First-principles data

According to r2SCAN meta-GGA, Na9Li4Fe3Zr3Ti5O27 [P1] has a bulk modulus of 92 GPa.
According to r2SCAN meta-GGA, ZrTi3Mn6Co2 [P3m1] has a bulk modulus of 107 GPa.
At the r2SCAN meta-GGA level, LuInF6 [Fm-3m] shows a bulk modulus of 91 GPa.
At the r2SCAN meta-GGA level, Co2Mn5S8 [Cm] shows a bulk modulus of 43 GPa.
According to r2SCAN meta-GGA, ZnVN2 [I-42d] has a bulk modulus of 179 GPa.
According to r2SCAN+U, Fe2O(SO4)2·8H2O [P-1] has a bulk modulus of 15 GPa.
According to r2SCAN meta-GGA, Li3Fe4As4 [P4mm] has a bulk modulus of 47 GPa.
According to r2SCAN meta-GGA, ferric orthophosphate (FePO4) [C222_1] has a bulk modulus of 9 GPa. As measured, FePO4 (P3121) has a bulk modulus of 24.2 GPa (high-pressure neutron powder diffraction).
According to r2SCAN meta-GGA, RbSc3In3(NO2)F20 [Pm] has a bulk modulus of 45 GPa.
At the r2SCAN+U level, Mg3Pd5Ti3O19 [P-1] shows a bulk modulus of 190 GPa.
According to r2SCAN+rVV10, Mg3Be4P4S [R-3m] has a bulk modulus of 92 GPa.
According to r2SCAN meta-GGA, lithium chloride (LiCl) [P6_3/mmc] has a bulk modulus of 35 GPa. When LiCl (rock salt, Fm-3m) is measured, the bulk modulus is 29.65 GPa (295 K, isothermal, ultrasonic pulse).